{"compound": "Te8Se (100)", "space_group": "C2", "system": "14.8 Å film", "method": "DFT-PBEsol", "nearest-neighbor distance averaged over all atoms [Å]": 2.786, "extent of the slab's atomic coordinates along the surface normal [Å]": 13.12, "shortest interatomic distance [Å]": 2.585}
{"compound": "Bi2Te3", "space_group": "R-3m", "system": "two-dimensional (2D) nanosheet, 3 layers", "method": "HSE06@PBE", "calculated electronic band gap [eV]": 0.72, "experiment": "Bi2Te3 (R-3m): band gap 0.1 eV (film, 2 layers, Scanning tunnelling spectroscopy)"}
{"compound": "GaCd2Na", "space_group": "F-43m", "method": "DFT-PBE", "K_0 [GPa]": 32}
{"compound": "ZnO (110)", "space_group": "F-43m", "system": "11.5 Å film", "method": "SevenNet-l3i5 (machine-learned potential)", "specific surface energy [J/m²]": 0.89}
{"compound": "sinoite (Si2N2O)", "method": "DFT (r2SCAN)", "V/N [Å^3/atom]": 11.9, "experiment": "volume 11.81 Å³/atom (diffraction)"}
{"compound": "Ge2Si2C", "space_group": "R3m", "system": "point defect Ga(Si) (site 1 of 4), 8.33% Ga", "method": "DFT-PBEsol", "lattice parameter a [Å]": 3.584, "c lattice constant [Å]": 45.69, "mean dopant–nearest-neighbour distance [Å]": 1.988, "ΔV_atom/V_atom [%]": 0.126}
{"compound": "Ti2HfN3", "space_group": "P-3m1", "method": "DFT (r2SCAN)", "remark": "doubtful: the k-mesh, or the interpolation on it, may be too coarse", "N(E) within ~0.4 eV of E_F [states/eV per atom]": 0.368}
{"compound": "InAg3 (10-10)", "space_group": "P-3m1", "system": "5.2 Å film", "method": "DFT-PBEsol", "specific surface energy [J/m²]": 0.66}
{"compound": "InSbTe3", "space_group": "R3m", "system": "sheet, 2 layers", "method": "DFT-PBE", "remark": "doubtful: the gap is so narrow that the bands may be crossed or inverted", "calculated smallest direct gap [eV]": 0.603}
{"compound": "HfSnS2Se2", "space_group": "Pm", "system": "sheet, 1 layer", "method": "LAK", "remark": "doubtful: it includes the strain energy of another functional's geometry", "ΔE_f [eV/atom]": -0.95}
{"compound": "Mo3WS3Se5", "space_group": "P3m1", "system": "point defect Cl(S) (site 3 of 3), 1 in 9", "method": "r2SCAN+D3(BJ)", "lattice parameter a [Å]": 3.258, "c lattice constant [Å]": 25.50, "average distance from the dopant site to its 3 nearest neighbors [Å]": 2.540, "ΔV_atom/V_atom [%]": 0.342}
{"compound": "Si5GeN8", "space_group": "I-4", "method": "DFT (r2SCAN)", "K_0 [GPa]": 264}
{"compound": "wurtzite BP (10-10)", "system": "11.1 Å film", "method": "DFT-PBE", "IP [eV]": 5.03}
{"compound": "Mo", "space_group": "Im-3m", "method": "EAM (force field)", "K_0 [GPa]": 261, "experiment": "bulk modulus 261 GPa (293 K)"}
{"compound": "Al2PAs", "space_group": "R3m", "system": "neutral Al vacancy (next to 1 As and 3 P), 52-atom cell, from the pure elements", "method": "MACE-MPA-0 (machine-learned potential)", "formation enthalpy [eV]": 3.59}
{"compound": "Ge2STe", "space_group": "Cm", "method": "PET-OMAD-S (machine-learned potential)", "V/N [Å^3/atom]": 23.1}